## thallium radium telluride (Tl₂RaTe₄) (space group P4/nbm, tetragonal)
r2SCAN meta-GGA results
total magnetic moment per atom: 0.0 μ_B/atom

## sodium cadmium sulfide (Na₂CdS₂) (space group P2₁/c, monoclinic)
r2SCAN meta-GGA results
total magnetic moment per atom: 0.0 μ_B/atom

## Rb₂SrMgBi₂ intermetallic (space group Pmc2₁, orthorhombic)
HSE06 hybrid DFT results
calculated E_g^dir: 0.54 eV

## LuYCo₁₀ intermetallic (space group P6/mmm, hexagonal)
DFT (PBE) results
largest site-resolved magnetic moment: 1.59 Bohr magnetons
saturation magnetization: 1.02 T
absolute DOS spin polarization at E_F: 81 %
min(E_non-FM) − E_FM: 58 meV per magnetic atom

## Y₄Ge₂BrCl₃ (space group Pmm2, orthorhombic)
HSEsol results
atomic volume: 27 A^3/atom

## chromium platinum antimonide (CrPtSb) (space group F-43m, cubic)
DFT (PBE) results
atomic volume: 20 A^3/atom

## Rb4CrTe3 (space group Cmcm)
r2SCAN meta-GGA results
mass density: 3.09 g/cm³
formation energy ΔE_cp relative to the most competing phases: 105 meV per atom
cohesive energy of the solid: 2.58 eV/atom

## HgNO3 (space group C2/m)
r²SCAN+D4 results
crystal lattice energy: 181.7 kJ/mol

## K2CoPdF6 (space group P4/m), transition: Néel
PBE+U linear response, mean field results
Néel temperature in the mean-field approximation (linear response): 526 K

## PbLu2Se4 (space group Cmc21)
HSE06+D3 results
calculated E_g: 1.9 eV

## LiBH4 (space group Ama2)
r2SCAN meta-GGA results
mass density: 0.72 g/cm³
formation energy ΔE_cp relative to the most competing phases: 20 meV per atom
cohesive energy of the solid: 3.20 eV/atom
expt.: LiBH4 (Pnma): density 660 kg/m³ (298 K)

## inverse spinel copper cobaltite (space group Imma, orthorhombic)
r2SCAN meta-GGA results
remark: the magnetic order is undecided
total magnetic moment per atom: 0.0 μ_B/atom

## zinc cobalt manganese fluoride (ZnCoMn₂F₈) (space group Immm, orthorhombic)
DFT (PBE) results
E_form: -2.2 eV/atom

## Li₂Ca₅Ag intermetallic (space group I4/mcm, tetragonal)
DFT (PBE) results
E_form: -0.1 eV/atom

## CuNiS6 (space group P2/m)
r²SCAN+rVV10 results
remark: the magnetic order is undecided
total magnetic moment per atom: 0.0 μ_B/atom

## strontium chromium oxide (Sr₃Cr₂O₅) (space group Immm, orthorhombic)
r2SCAN meta-GGA results
total magnetic moment per atom: 0.0 μ_B/atom

## cobalt(IV) oxide (space group Pnnm, orthorhombic)
r²SCAN+rVV10 results
mass density: 6.02 g/cm³
cohesive energy of the solid: 4.75 eV/atom
N(E_F): 0.131 per eV per atom

## Li3FeO4 (space group P2/c)
r²SCANh results
largest site-resolved magnetic moment: 2.39 Bohr magnetons
saturation magnetization: 0.00 T
min(E_non-FM) − E_FM: -24 meV per magnetic atom

## LiFeO2 (space group Pnma)
r²SCAN+U results
calculated E_g^dir: 1.88 eV

## Cs₄AsI (space group P2₁/m, monoclinic)
r²SCAN+rVV10 results
mass density: 4.32 g/cm³
cohesive energy of the solid: 2.17 eV/atom

## ScNi (space group Pm-3m)
r2SCAN meta-GGA results
E_form: -0.5 eV/atom
expt.: formation enthalpy -89.3 kJ/mol (give or take 0.024, by direct synthesis calorimetry)

## copper thiogallate (space group Pna2₁, orthorhombic)
DFT (PBE) results
total magnetic moment per atom: 0.0 μ_B/atom

## vanadium tungsten carbide (VWC₂) (space group P6₃/mmc, hexagonal)
r2SCAN meta-GGA results
formation energy ΔE_cp relative to the most competing phases: 30 meV per atom
N(E_F): 0.21 per eV per atom

## strontium uranium sulfide (SrU₂S₄) (space group I-42d, tetragonal)
DFT (PBE) results
largest site-resolved magnetic moment: 2.42 Bohr magnetons
saturation magnetization: 0.46 T
absolute DOS spin polarization at E_F: 100 %
min(E_non-FM) − E_FM: 96 meV per magnetic atom